Calculated properties

GGA-PBEsol run on LaSc6InN8 (C2/m) finished: atomic volume = 12.3 Å³/atom
PET-MAD-S 1.6 (machine-learned potential) run on GeSiV2 (Fm-3m), under 12 GPa finished: atomic volume = 12.6 Å³/atom
r²SCAN run on Al2Se3 (Pna2_1), uniaxial strain ε = +1.6% along [100] finished: atomic volume = 22.2 Å³/atom; vs expt.: unstrained Al2Se3 (Cc): volume 24.63 Å³/atom (diffraction)
r²SCAN run on Cd2PdPt3Y2 (P3m1) finished: atomic volume = 20.0 Å³/atom
HSE run on Mg2S3SeZn2 (R3m) finished: atomic volume = 22.1 Å³/atom
GGA-PBEsol run on Pt7Ti (Fm-3m) finished: atomic volume = 15.0 Å³/atom
PET-OMAD-S (machine-learned potential) run on Ta3Pd2 (I4/mmm) finished: atomic volume = 16.4 Å³/atom
r2SCAN+rVV10 run on TiNi6Ge (P4/mmm) finished: atomic volume = 11.1 Å³/atom
HSE run on Co3Pd5 (Pmm2) (remark: doubtful: the cell isn't fully relaxed) finished: atomic volume = 14.2 Å³/atom
HSE run on AsBi2In8P3 (Pm) finished: atomic volume = 25.2 Å³/atom
r²SCAN run on Co3Pd (P6_3/mmc), FM finished: atomic volume = 11.9 Å³/atom
PET-OMat-S (machine-learned potential) run on AlGaNa2Te4 (Pc) finished: atomic volume = 35.1 Å³/atom
GGA-PBEsol run on okayamalite (B2Ca2O7Si), uniaxial strain ε = +2% along [100] finished: atomic volume = 10.2 Å³/atom; vs expt.: unstrained B2Ca2O7Si (P-421m): volume 10.19 Å³/atom (diffraction)
PET-OMAD-S (machine-learned potential) run on AgCuLiTaTe4 (P222) finished: atomic volume = 29.9 Å³/atom
GGA-PBEsol run on InNi8 (I4/mmm), nonmagnetic calculation finished: atomic volume = 11.3 Å³/atom
GGA-PBEsol run on AgAlLiScSe4 (Aem2) finished: atomic volume = 24.8 Å³/atom